First-principles data

Q: What does MACE-MPA-0 (machine-learned potential) give for ordered Zr0.25Ti0.75O2 in P2/m?
A: The average volume per atom is 11.3 A^3/atom.

Task: estimate the PBE+D3(BJ) result for ordered WS1.5Se0.5 in P-3m1 (P-3m1 configuration, 5% heteroatomic pairs).
Answer: average volume per atom 18.0 A^3/atom

Q: What does Stillinger-Weber (force field) give for Cd2HgS3 in P3m1 ((0001) plane strained biaxially by -1%)?
A: The average volume per atom is 24.6 A^3/atom.

Experiment gives unstrained Cs2O (R-3m) a volume of 33.10 Å³/atom (diffraction).
Q: What does DFT-LDA give for Cs2O in R-3m ((0001) plane strained biaxially by -3%)?
A: The average volume per atom is 28.7 A^3/atom.

Q: What does DFT (PBE) give for TiOCl2 in P4/mmm?
A: The average volume per atom is 22.0 A^3/atom.

Q: What does DFT (PBE) give for HfZrNb2N4 in Pmm2?
A: The average volume per atom is 11.2 A^3/atom.

Task: estimate the SevenNet-0 (machine-learned potential) result for HfVO4 in Pc ((010) plane strained biaxially by +0.75%).
Answer: average volume per atom 11.1 A^3/atom

Q: What does DFT (PBEsol) give for GaAl3P3As in Cm ((001) plane strained biaxially by +2%)?
A: The average volume per atom is 21.5 A^3/atom.

Q: What does r2SCAN+D3(BJ) give for ordered In0.5Ga0.5Se in R3m?
A: The average volume per atom is 26.8 A^3/atom.

Q: What does DFT (PBEsol) give for PbBi in P-6m2?
A: The average volume per atom is 30.0 A^3/atom.

Experiment gives unstrained SiC (8-layer polytype, P63mc) a volume of 10.34 Å³/atom (diffraction).
Q: What does GFN1-xTB (tight binding) give for 8H-SiC (uniaxial strain ∥ [11-20]: -1.5%)?
A: The average volume per atom is 11.2 A^3/atom.

In experiments on unstrained PbTe (Fm-3m), the volume is 29.18 Å³/atom (diffraction).
Q: What does DFT (PBE) give for rock-salt PbTe in Fm-3m (uniaxial strain ∥ [001]: +1.2%)?
A: The average volume per atom is 36.0 A^3/atom.